At the GGA-PBE level, HfZr2N3 [P-3m1] shows a density of states within about 0.2 eV of the Fermi energy of 0.313 states/eV per atom.
According to GGA-PBEsol, InAlPAs [Pmm2] (on the lattice of InGaPAs) has a ΘD (elastic) of 328.4 K.
According to WC, Cu2GaAlO4 [P-3m1, No. 164] (remark: doubtful: it includes the strain energy of another functional's geometry) has an E_form of -1.7 eV/atom.
According to EAM (force field), Fe5Co4Pt [P4/mmm] (remark: doubtful: it relaxed to a cell whose proportions differ from the given one's by over 8%; without LO-TO splitting) has a top zone-centre optical mode of 289 cm⁻¹.
According to HSEsol, WS2 [P4_2/mnm, No. 136] has a calculated VBM–CBM gap of 0.0 eV. As measured, WS2 (P63/mmc) has a band gap of 1.4 eV (bulk, indirect).
At the r2SCAN meta-GGA level, Zr2HfS6 [P-3m1, No. 164] (remark: doubtful: the gap is so narrow that the bands may be crossed or inverted) shows a calculated minimum direct energy gap of 0.103 eV.
At the GGA-PBEsol level, MgZn3S2Se2 [Pm, No. 6] (shear strain of +1.2% between the [001] and [100] directions) shows a calculated VBM–CBM gap of 1.5 eV.
According to PBE+D3(BJ), In4Te2SeS [P3m1] has a lowest optical-branch frequency at the BZ center (negative for an imaginary mode) of 20.02 cm⁻¹.
At the GGA-PBEsol level, gamma-TiCu [P4/nmm] (+0.5% biaxial strain in the (100) plane) shows a cell length c of 5.872 Å, a ρ_calc of 6.643 g/cc, an average distance from each atom to its closest neighbor of 2.571 Å, a distance from titanium to the closest atom in its first coordination shell of 2.612 Å, a maximum first-shell bond length around titanium of 3.142 Å and a strain perpendicular to the (100) plane of -0.620 %. When unstrained TiCu (amorphous) is measured, the density is 6.25 g/cm³. When unstrained TiCu (γ, B11, P4/nmm) is measured, a = 3.12, c = 5.9 Å.
According to DFT-LDA, BaZn2 [Imma, No. 74] has a calculated VBM–CBM gap of 0.0 eV.
According to PET-OMat-S (machine-learned potential), Ni3Sn4 [C2/m, No. 12] has a mean atomic volume of 18 Å^3/atom. Experimentally, it has a volume of 17.86 Å³/atom (diffraction).
At the PET-MAD-S 1.6 (machine-learned potential) level, Ca3Hf3Sn2C2 [P-4m2] shows a mean atomic volume of 21 Å^3/atom.
According to GGA-PBEsol, Fe6PtCo [P4/mmm, No. 123] has a mean atomic volume of 12 Å^3/atom.
At the r2SCAN meta-GGA level, SnGeSi2O8 [Cmm2, No. 35] (-2% (001) biaxial strain) shows a maximum first-shell bond length around oxygen of 2.186 Å and a strain perpendicular to the (001) plane of 1.244 %.
At the SevenNet-l3i5 (machine-learned potential) level, Cd2HgS2Se [P3m1, No. 156] shows an E_form of -0.5 eV/atom.
According to MACE-MPA-0 (machine-learned potential), Ga4PAsSb2 [I-4, No. 82] (fixed In4PAsSb2 cell) has a lowest optical-branch frequency at the BZ center (negative for an imaginary mode) of 73.49 cm⁻¹.
At the GGA-PBEsol level, a freestanding sheet of SnSeTe (in-plane strain: +1.2%, biaxial) shows a lowest optical-branch frequency at the BZ center (negative for an imaginary mode) of 79.80 cm⁻¹.
According to DFT-LDA, Cu2NI [I-4m2, No. 119] (at 4 GPa) has a dilatation ΔV/V of -3.982 %.
At the PBEsol+SOC level, MoAlN2 [P4/mmm, No. 123] (fixed MoVN2 cell) shows an average electron speed at the Fermi level of 5.503 10⁵ m/s.
At the PET-MAD-S 1.6 (machine-learned potential) level, TiSi [F-43m] shows an energy difference ΔE with respect to the Cmmm phase of 1223 meV atom⁻¹.
At the GGA-PBEsol level, BaSrZrSnO6 [F-43m, No. 216] shows a mean atomic volume of 14 Å^3/atom.
At the PBE+U level, RbMnSn3O8 [Cm, No. 8] shows a lattice parameter a of 14.78 Å, a lattice constant b of 3.262 Å, a cell length c of 10.45 Å and a β (conventional cell) of 134.1 degrees.
According to GGA-PBE, Sr2ZrRuO6 [P4/mmm] (at 2 GPa) (remark: doubtful) has a density of states within about 0.2 eV of the Fermi energy of 0.278 states/eV per atom and a largest local magnetic moment (spin contribution) of 1.392 μB.
At the r2SCAN meta-GGA level, TaNbMo2P4 [Amm2, No. 38] (+1.5% (001) biaxial strain) shows a lattice parameter a of 3.326 Å, a lattice constant b of 6.592 Å, a cell length c of 11.25 Å, a ρ_calc of 7.938 g/cc, an average distance from each atom to its closest neighbor of 2.494 Å and a distance from niobium to the closest atom in its first coordination shell of 2.525 Å.
At the GGA-PBE level, ordered Ge0.75Si1.25C [P3m1, No. 156] (at 3 GPa) (remark: doubtful: the k-mesh, or the interpolation on it, may be too coarse) shows a lattice parameter a of 3.396 Å, a cell length c of 17.42 Å, a ρ_calc of 3.878 g/cc, an average distance from each atom to its closest neighbor of 1.997 Å, a distance from silicon to the closest atom in its first coordination shell of 1.871 Å and a maximum first-shell bond length around silicon of 2.348 Å.
At the vdW-DF-C09 level, AlN [F-43m, No. 216] (-1% (111) biaxial strain) shows a mean atomic volume of 10 Å^3/atom. Experimentally, unstrained AlN (P63mc) has a volume of 10.43 Å³/atom (diffraction).
According to PET-OMat-S (machine-learned potential), ordered Ta0.5Nb0.5N [P-6m2, No. 187] (remark: without LO-TO splitting) has a top zone-centre optical mode of 634 cm⁻¹.
At the GGA-PBE level, TaVO5 [I4mm, No. 107] shows a calculated VBM–CBM gap of 0.2 eV.
According to GGA-PBE, HfSiC2 [R3m, No. 160] (at 9 GPa) (remark: without LO-TO splitting) has a top zone-centre optical mode of 816 cm⁻¹.
At the PET-MAD-S 1.6 (machine-learned potential) level, B3NP2 [P3m1] shows a Hill shear modulus of 146.6 GPa, a VRH Young's modulus of 354.6 GPa, a stiffness matrix element C11 of 359.2 GPa, a stiffness matrix element C12 of 145.5 GPa, a stiffness matrix element C13 of 67.51 GPa and a stiffness matrix element C33 of 559.0 GPa.
According to PET-OMAD-S (machine-learned potential), GaP [Pa-3, No. 205] has a lowest optical-branch frequency at the BZ center (negative for an imaginary mode) of 84.91 cm⁻¹.
At the GGA-PBEsol level, chalcopyrite LiInS2 [I-42d, No. 122] shows a mean atomic volume of 22 Å^3/atom. Experimentally, LiInS2 (Pna21) has a volume of 22.43 Å³/atom (diffraction).